Calculated properties

- hafnium(IV) selenide, neutral vacant Hf site (Va$_{Hf}$) in a sheet, supercell of 36 atoms at an in-plane biaxial strain of +1%: PBE (remark: doubtful: the moment doesn't fit the electron count, so bands are partly filled on this k-mesh) calculated largest gap near E$_F$ 0.842 eV, calculated electronic gap between occupied and empty levels 0.000 eV
- Ca$_2$CrMoO$_8$ in I$\bar{4}$m2: TPSS (remark: doubtful) directionally averaged hole effective mass (harmonic mean) 8.065 m_e, alloy formation enthalpy from the I41/amd parent compounds CaCrO$_4$ and CaMoO$_4$ -0.243 meV atom⁻¹
- zinc-blende ZnS in F$\bar{4}$3m, (110) facet, 13.3 Å slab: HSE06@PBE electron affinity 3.30 eV; vs lab value: electron affinity 3.8 eV ((110) face, photoemission ionisation energy minus band gap)
- GaAlAsSb in R3m, neutral vacant Ga site (Va$_{Ga}$), vs. pure elements, 28 atoms/cell: PBE E$_{form}$ 1.97 eV
- SnSiGe$_2$ in I$\bar{4}$2d, (110) facet, d$_{slab}$ = 4.2 Å, hydrogen termination: PBEsol calculated E$_g$^dir 1.920 eV
- Hf$_3$ZrO$_8$ in Pmm2, vanadium-for-Hf substitution (site 1 of 2), 1/6 substitution: PBE largest local spin magnetic moment μ$_{spin}$ 1.037 μB
- stannic sulfide in I$\bar{4}$2d, (110) facet, 8.1 Å slab: HSE06@PBE IP 7.27 eV; vs lab value: SnS2 (P-3m1): ionisation energy 6.54 eV
- ordered In0.25Ga0.25Al0.5N in I-4, (100) slab, 9.0 Å slab: r2SCAN IP 5.04 eV
- nickelous bromide in R$\bar{3}$m, isolated sheet, layer count 1: LDA IP 6.05 eV
- Fe$_3$InC in Pm$\bar{3}$m: PBE density of electronic states g(E) within roughly 0.4 eV on either side of the Fermi level 0.943 states/eV per atom, spin polarisation near the Fermi level -27.98 %, largest local spin magnetic moment μ$_{spin}$ 1.323 μB
- C49 titanium disilicide in Cmcm, (110) facet, 10.3 Å slab: r2SCAN workfunction 3.36 eV; vs lab value: TiSi2 (Fddd): work function 4 eV (approximate mid-value of reported values)
- GaAl$_2$P$_3$ in P3m1, (11$\bar{2}$0) facet, 7.7 Å slab: LDA E$_{surf}$ 1.05 J/m^2
- PtGe2 in Pnnm: PBEsol unit-cell parameter a 5.774 angstrom, lattice parameter b 6.219 angstrom, length of lattice vector c 2.913 angstrom, density 10.81 g cm⁻³, mean nearest-neighbour distance 2.499 angstrom, shortest nearest-neighbor distance 2.499 angstrom; vs lab value: a = 5.779, b = 6.197, c = 2.914 Å (diffraction, on the paper's own axes)
- Ba2Sr2HfZr3O12 in P-1: r2SCAN (remark: doubtful) directionally averaged hole effective mass (harmonic mean) 2.038 m_e
- HfTiN$_2$ in P4/mmm, (110) facet, 4.3 Å slab: LDA E$_{surf}$ 1.78 J/m^2
- Ni2In3 in P-3m1, (0001) surface, 10.6 Å film: PBEsol E$_{surf}$ 1.20 J/m^2
- BeZnO$_2$ in P3m1, (11$\bar{2}$0) facet, 4.5 Å slab: LDA (remark: doubtful: it includes the strain energy of another functional's geometry) E$_{surf}$ 1.14 J/m^2
- La$_4$CuNiO$_8$ in Cmmm: PBEsol average volume per atom 14.0 Å³ per atom
- GeSiO$_4$ in Cmmm: PW91 calculated E$_g$^dir 2.720 eV
- Bi$_2$Sb$_2$SeTe$_5$ in C2/m: LDA (remark: doubtful: the gap is so narrow that the bands may be crossed or inverted) calculated E$_g$^dir 0.073 eV
- zinc-blende AlAs in F-43m, Si substituting for Al, 1 in 16: PET-OMat-S (machine-learned potential) substitutional energy 1.27 eV
- zinc-blende gallium monophosphide, (110) facet, 7.7 Å slab: LAK (remark: doubtful: it includes the strain energy of another functional's geometry) E$_{surf}$ 0.91 J/m^2; vs lab value: surface energy 1.5 J/m² (single crystal, (110) face, indentation bend fracture)
- rock-salt indium(II) telluride, Cl-for-Te substitution (Cl$_{Te}$), 1/16 substitution: RPBE (remark: doubtful: it includes the strain energy of another functional's geometry) substitutional energy -0.80 eV
- SnPtS2Se2 in P2/m: PBE+D3(BJ) unit-cell parameter a 5.424 angstrom, lattice parameter b 3.734 angstrom, length of lattice vector c 6.403 angstrom, density 6.862 g cm⁻³, mean nearest-neighbour distance 2.478 angstrom, conventional unit-cell parameter β 91.06 degrees